Calculated properties

Ba1 Cu1 P3 Si2 (space group P21/m) by PBEsol -> bulk modulus 46 GPa
Cu1 Pd5 Ti2 (space group I4/mmm) by PBEsol -> bulk modulus 197 GPa
In1 Ni1 Pd1 Ti1 (space group F-43m) by PBEsol -> bulk modulus 163 GPa
Bi2 Pd1 Pt2 (space group R-3m) by HSE06 -> bulk modulus 118 GPa
Sc4Y3N7 (space group R3m) by PET-OMat-S (machine-learned potential) -> bulk modulus 173 GPa
C2 Ga1 Ge1 Ta4 (space group P-6m2) by PBEsol -> bulk modulus 215 GPa
cesium dibromoiodide (space group R-3m) by PBEsol -> bulk modulus 10 GPa
Nb5 Ta2 Ti1 (space group I4/mmm) by PBEsol -> bulk modulus 181 GPa
Cd6 S4 Se1 Te1 (space group Cm) by Stillinger-Weber (force field) -> bulk modulus 56 GPa
C2 P2 Ti3 V1 (space group P3m1) by PET-OMAD-S (machine-learned potential) -> bulk modulus 198 GPa
TiSi5C6 (space group P3m1) by r2SCAN -> bulk modulus 214 GPa
Ga5AlP3N3 (space group P3m1) by PBEsol -> bulk modulus 111 GPa
BaSrS2O8 (space group P-3m1) by MACE-MPA-0 (machine-learned potential) -> bulk modulus 49 GPa
defect chalcopyrite zinc gallium telluride (space group I-4) by PBEsol -> bulk modulus 35 GPa; vs experimental value: ZnGa2Te4 (alloy, I-42m): bulk modulus 39.8 GPa (295 K, diamond-anvil X-ray diffraction to 12.1 GPa)
ordered Li3As0.5Sb0.5 (space group P-6m2) by PET-OMAD-S (machine-learned potential) -> bulk modulus 31 GPa
Au2 Cd1 Mg5 Pt4 (space group I4/mmm) by PET-OMat-S (machine-learned potential) -> bulk modulus 110 GPa